Calculated properties

vdW-DF-cx run on WMoSe₄ (P6̄m2, no. 187) finished: calculated minimum direct band gap = 1.326 eV [experimental value: WMoSe4 (alloy, P63/mmc): smallest direct gap = 1.56 eV (optical absorption at room temperature)]
MACE-MPA-0 (machine-learned potential) run on Ge3Si3N8 (Imm2), +2.25% biaxial strain in the (100) plane, other dimensions held finished: strain energy Es = 17.97 meV per atom, average in-plane normal stress (+ tensile, − compressive) = 12.94 GPa
GGA-PBE run on SrCrIn₄ (Cmcm, no. 63) finished: total magnetic moment per atom = 0.64 Bohr magnetons per atom
DFT-LDA run on FeSbS₂Se₂ (P6̄m2, no. 187) (remark: not the ground state) finished: electronic DOS in a window of about ±0.2 eV centered on the Fermi energy = 0.605 states/eV per atom, spin polarization P close to the Fermi level = -32.39 %, largest local spin magnetic moment μ_spin = 1.900 μB